compound	space group	case	functional	remark	result	measured
IrSn2	Fm-3m	-	B3LYP	-	volume 22.3 Å³ per atom	volume 21.22 Å³/atom (diffraction)
ilmenite-type NiTiO$_{3}$	-	-	DFT-PBE	-	ΔH$_{f}$ -2.07 eV/atom	formation enthalpy -1202.4 kJ/mol (298 K)
Li$_{2}$PbGeS$_{4}$	I-42m	on the r2SCAN structure	G0W0 and the Wannier-Mott model, for the lowest exciton, which may be dark or indirect	with the binding by the Wannier–Mott model	computed optical band gap energy 3.46 eV	band gap 2.41 eV (tetragonal)
CdCl2-type CoCl$_{2}$	R-3m	-	BLYP	it relaxed far from the starting structure	computed direct gap E$_{g}$^dir 0.53 eV	optical gap 3.35 eV (single crystal, charge-transfer absorption edge)
rock-salt BaS	-	on the r2SCAN+rVV10 structure	r2SCAN+rVV10 with independent particles and r2SCAN+rVV10's gap, at long wavelengths	-	refr. index 2.18; Δn 0.000	refractive index 2.155 (at 589 nm)
Mn5Si3-type Ti$_{5}$Si$_{3}$	-	-	PBE+D3	-	ΔH$_{f}$ -0.84 eV/atom	formation enthalpy -580 kJ/mol, or -0.75 eV/atom (298 K)
layered LiCoO2	-	-	HSE06+D3	-	computed direct gap E$_{g}$^dir 4.40 eV	-
Ag3CuS2	I41/amd	-	B3LYP	-	lattice parameter a 9.747 Å; lattice parameter c 11.202 Å	a = 8.637, c = 11.769 Å (powder XRD)
rock-salt LiH	-	-	PBE0	-	transverse optical phonon frequency at the Γ point 605 cm^-1	zone-centre TO phonon 590 cm⁻¹ (6Li isotope, infrared reflectivity)
8H hexagonal perovskite LiBa$_{4}$Ta$_{3}$O$_{12}$	-	-	DFT (r2SCAN)	-	electronic part of the relative permittivity (ε$_{el}$) 4.33	-
hexagonal MnAs	-	-	BEEF-vdW, with its ensemble's spread	-	ΔH$_{f}$ -0.24 eV/atom	formation enthalpy -14 kcal/mol (298 K)
alunite (KAl$_{3}$(SO$_{4}$)$_{2}$(OH)$_{6}$)	-	-	HSE06+D3	-	elastic modulus C$_{33}$ 78.5 GPa; elastic modulus C$_{44}$ 50.3 GPa; elastic modulus C$_{66}$ 75.3 GPa	-
black orthorhombic CsPbI$_{3}$	-	-	HSE06+D3	-	volume 45.1 Å³ per atom	volume 47.46 Å³/atom (295 K, diffraction)
Cd$_{4}$As$_{2}$Br$_{3}$	Pa-3	-	HSE06+D3	-	computed E$_{gap}$ 1.90 eV	-
layered perovskite Sr$_{2}$RuO$_{4}$	I4/mmm	-	r2SCANh	in its own antiferromagnetic order	net magnetization 0.00 μ_B/atom	-
bismuth molybdenum oxide (Bi$_{2}$Mo$_{2}$O$_{9}$)	P2$_{1}$/c	-	PBE+D3	D3 may have made this false	volume 14.9 Å³ per atom	volume 14.81 Å³/atom (diffraction)
fluorite-type PbF$_{2}$	-	-	DFT-PBEsol	-	lattice parameter a 5.899 Å	a = 5.927 Å (β, fluorite type)
AgVO$_{2}$(IO$_{3}$)$_{2}$	Pccn	-	B3LYP	it relaxed far from the starting structure	volume 15.6 Å³ per atom	-
scheelite-type BaMoO$_{4}$	I4$_{1}$/a	-	B3LYP	-	computed direct gap E$_{g}$^dir 5.93 eV	optical gap 4.3 eV (scheelite, powder, solid-state synthesis at 900 C, crystallite size 154 nm, UV-Vis absorption)
skutterudite LaOs$_{4}$Sb$_{12}$	-	-	LAK	-	net magnetization 0.00 μ_B/atom	-
gadolinium scandium sulfide (GdScS$_{3}$)	Pnma	-	DFT-PBE	-	volume 21.7 Å³ per atom	volume 21.24 Å³/atom (diffraction)
barium europium zinc oxide (BaEu$_{2}$ZnO$_{5}$)	Pnma	-	r2SCAN0	in its own antiferromagnetic order	net magnetization 0.00 μ_B/atom	-
barium magnesium fluoride (BaMgF$_{4}$)	Cmc2$_{1}$	-	RPBE	-	isotropic shear modulus 24.7 GPa; E$_{iso}$ 63.7 GPa; polycrystalline Poisson's ratio ν 0.290; elastic modulus C$_{11}$ 106 GPa; elastic modulus C$_{12}$ 28.7 GPa; elastic modulus C$_{13}$ 54.0 GPa	shear modulus 33.18 GPa (orthorhombic, 293 K, Hill average of measured single-crystal constants, ultrasonic pulse), Poisson's ratio 0.269 (orthorhombic, 293 K, Hill average of single-crystal constants, ultrasonic pulse)
barium zinc tungsten oxide (Ba$_{2}$ZnWO$_{6}$)	Fm-3m	-	rev-vdW-DF2	-	volume 13.5 Å³ per atom	volume 13.37 Å³/atom (diffraction)